CoNiF₄ (P2₁/c) (uniaxial strain ε = -0.75% along [010]) was studied in SevenNet-l3i5 (machine-learned potential), where its energy relative to the unstrained cell equals 0.108 meV/atom and its uniaxial stress, positive in tension equals -0.389 GPa.
InBAl₂N₄ (P4̄2m) was studied in r2SCAN, where its theoretical band gap equals 2.51 eV.
Ca₂LaNbO₆ (Fm3̄m) was studied in HSE06@PBE, where its theoretical smallest direct gap equals 4.611 eV.
Cd₃SeTe₂ (P3m1) (uniaxial strain ε = -3.6% along [0001]) was studied in LDA (remark: without LO-TO splitting), where its top optical phonon equals 192 cm-1.
TlPbI₃ (Pm3̄m) was studied in PET-MAD-S 1.6 (machine-learned potential), where its bulk modulus equals 17 GPa.
SnSi₂O₆ (C2) was studied in PBEsol, where its volume equals 14.2 Å³/atom.
AlB₃N₃As (Imm2) (at the lattice parameters of AlB₃N₃P) was studied in rev-vdW-DF2, where its theoretical smallest direct gap equals 2.108 eV.
Within PBEsol+D3, Mg3H4O5 (P-3m1) is found to have a shear modulus (Hill average) of 49.72 GPa, a Young's modulus (Hill average) of 124.1 GPa, an elastic constant C11 of 197.1 GPa, an elastic constant C12 of 58.40 GPa and an elastic constant C13 of 20.69 GPa.
Zn₂CdO₃ (Cmc2₁) (ε_biax = +3% in the (001) plane, all other strains zero) was studied in PBE (remark: without LO-TO splitting), where its top optical phonon equals 458 cm-1.
GeSi₂O₆ (C2) was studied in HSE06@PBE, where its theoretical band gap equals 6.49 eV.
Within PBE, Cd2SSe (R3m) is found to have a volume of 27.9 Å³/atom.
Ni3B (Pnma) (at 12 GPa) was studied in WC, where its theoretical band gap equals 0.00 eV. Experiment gives Ni3B (Pnma) at ambient pressure a band gap of 0 eV (a metal, no gap).
Within PBE, Ba₂CaTi₃O₉ (Amm2) (ε_biax = +0.75% in the (001) plane) is found to have a longest distance from O to its first shell of neighbours of 2.005 Å and a strain normal to the (001) plane of -0.456 %.
Hf₂ZrTiS₈ (P2/m) (+2.25% shear deformation between [010] and [001]) was studied in PBE+D3(BJ), where its mean distance to the nearest neighbour equals 2.497 Å, its shortest distance from S to its first shell of neighbours equals 2.447 Å and its longest distance from S to its first shell of neighbours equals 2.544 Å.
Sn₃SeTe₂ (P3̄m1) (at the lattice parameters of Pb₃SeTe₂) was studied in PET-OMAD-S (machine-learned potential) (remark: without LO-TO splitting), where its top optical phonon equals 119 cm-1.
Within PBEsol, TiN (uniaxial strain ε = +3% along [001]) is found to have a volume of 9.5 Å³/atom. Experimentally, unstrained TiN (Fm-3m) has a volume of 9.51 Å³/atom (diffraction).
BeZnSTe (Cm) (ε_biax = -0.8% in the (001) plane) was studied in SCAN, where its theoretical smallest direct gap equals 2.093 eV.
TlInN2 (P3m1) (+1% biaxial strain in the (10-10) plane) was studied in PBE0, where its theoretical band gap equals 0.84 eV.
Within GFN1-xTB (tight binding), Ti₂VCN₂ (C2/m) (ε_biax = -0.5% in the (100) plane) is found to have an energy relative to the unstrained cell of 0.293 meV/atom and a mean in-plane stress, positive in tension of -2.155 GPa.
rocksalt YBi (Fm3̄m) was studied in PBEsol, where its density equals 8.157 g/cm³, its mean distance to the nearest neighbour equals 3.118 Å, its lattice constant a equals 6.237 Å and its mean distance from the Bi site to its 6 nearest neighbours equals 3.118 Å. In experiments on YBi (Fm-3m), a = 6.256 Å (NaCl type).
Within rigid-ion Morse (force field), GeSiO4 (P21/c) (-0.75% uniaxial strain along [001]) is found to have an energy relative to the unstrained cell of 0.629 meV/atom and a uniaxial stress, positive in tension of -2.872 GPa.
Within PBE, Mo₃CrN₄ (P2/m) (ε_biax = +3% in the (001) plane, all other strains zero) (remark: doubtful) is found to have a density of states within about 0.2 eV of the Fermi level of 0.564 states/eV per atom, an energy relative to the unstrained cell of 38.91 meV/atom and a mean in-plane stress, positive in tension of 20.00 GPa.
SrCoTeO₂ (P4/mmm) was studied in PBEsol (remark: doubtful: the average over energy may be far from the value at the Fermi level itself, and can even change the other way), where its density of states within about 0.4 eV of the Fermi level equals 0.894 states/eV per atom.
Within SevenNet-0 (machine-learned potential), GeBi₂STe₃ (Imm2) is found to have an energy of formation of -0.10 eV/atom.